DFT results

With PBEsol, we obtain for SnAu₂Sb₂(11-20) surface (space group R-3m, no. 166) (t_film = 8.2 Å) (remark: doubtful) a density of electronic states g(E) within roughly 0.2 eV on either side of the Fermi level of 0.420 states/eV per atom.

Calculations on a neutral manganese-site vacancy in perovskite Mn₂CrSbO₆ (supercell of 40 atoms) with r2SCAN (remark: not the ground state) yield a theoretical largest energy gap near the Fermi level of 0.938 eV and a theoretical gap between the highest occupied and lowest unoccupied levels of 0.247 eV.

Calculations on powellite (MoCaO₄) with B1WC yield a theoretical largest energy gap near the Fermi level of 4.772 eV and a theoretical gap between the highest occupied and lowest unoccupied levels of 4.772 eV. When MoCaO4 (I41/a) is measured, the band gap is 4.5 eV (tetragonal scheelite, single crystal, optical absorption).

Calculations on AlGa₄AsSb₄ (space group Cm, no. 8) with PBEsol yield a density of electronic states g(E) within roughly 0.4 eV on either side of the Fermi level of 0.051 states/eV per atom.